1. BaCa$_{2}$Zn$_{2}$Si$_{2}$ (space group R-3m, no. 166): DFT (r2SCAN) barium 5d density of states at the Fermi energy per eV per barium atom 1.09, calcium 3d density of states at the Fermi energy per eV per calcium atom 0.34, zinc 3d density of states at the Fermi energy per eV per zinc atom 0.009, silicon 3p density of states at the Fermi energy per eV per silicon atom 0.14
2. PbBi$_{2}$O$_{6}$ (space group P4$_{2}$/mnm, no. 136): DFT (r2SCAN) reflectivity (450 nm) 17 %, reflectivity (550 nm) 15 %, reflectivity (633 nm) 14 %, reflectivity (650 nm) 15 %
3. LaY$_{3}$S$_{4}$ (space group Pm-3m, no. 221): DFT (r2SCAN) volume per atom 22.3 Å3/atom
4. LaNi$_{4}$Zn (space group F-43m, no. 216): DFT (r2SCAN) reflectivity (450 nm) 45 %, reflectivity (550 nm) 59 %, reflectivity (633 nm) 63 %, reflectivity (650 nm) 63 %
5. icosahedral boron arsenide (B$_{6}$As): r2SCAN + spin-orbit coupling spin splitting of the valence band 0.00 meV, VB spin-splitting coefficient α 0.00 eV Å, magnitude of the conduction-band spin splitting 0.00 meV, conduction-band spin-splitting coefficient α 0.00 eV Å
6. manganese gallium nitride (space group Pm-3m, no. 221): DFT (r2SCAN) volume per atom 12.7 Å3/atom; vs lab value: volume = 11.85 Å³/atom (diffraction)
7. GdAl$_{2}$Si$_{2}$ (space group P-3m1, no. 164): DFT (r2SCAN) silicon 3p occupation number per atom 3.1, band center ε_3p − E$_{F}$ of occupied Si states -3.49 eV
8. LaCF (space group C2/m): DFT (r2SCAN) shear modulus G 41.8 GPa, E 109 GPa, Poisson's ratio 0.30, calculated density 5.67 g/cm³, bulk modulus −V(∂P/∂V) 89.0 GPa, elastic anisotropy (universal index) 0.19